{"formula": "cubic perovskite TlNiF3", "case": "(110)-plane biaxial strain: -1%", "xc": "r2SCAN", "energy relative to the unstrained cell [meV/atom]": 1.316, "mean in-plane stress, positive in tension [GPa]": -1.579}
{"formula": "Ba2SrY3Ag3Sn3", "sg": "Imm2", "xc": "r2SCAN", "longest distance from Sr to its first shell of neighbours [Å]": 3.319}
{"formula": "Mg5VO6", "sg": "C2/m", "xc": "PBEsol", "net moment [μB/atom]": 0.2}
{"formula": "BaCaSbBr", "sg": "R-3m", "xc": "SevenNet-0 (machine-learned potential)", "shear modulus (Hill average) [GPa]": 8.92, "Young's modulus (Hill average) [GPa]": 24.32, "elastic constant C11 [GPa]": 37.78, "elastic constant C12 [GPa]": 25.45, "elastic constant C13 [GPa]": 25.47, "elastic constant C33 [GPa]": 37.43}
{"formula": "CdZnTe2", "sg": "P4/mmm", "xc": "N12", "volume [Å³/atom]": 25}
{"formula": "tetragonal TiRh", "measured": "volume 14.95 Å³/atom (diffraction)", "xc": "PET-OMat-S (machine-learned potential)", "volume [Å³/atom]": 15}
{"formula": "C6N6O3", "sg": "P21", "case": "+2.25% biaxial strain parallel to (001), zero out-of-plane strain", "xc": "r2SCAN+rVV10", "calculated band gap [eV]": 2.9}
{"formula": "Ni2PSb2Cl", "sg": "P21", "xc": "PET-OMat-S (machine-learned potential)", "volume [Å³/atom]": 18}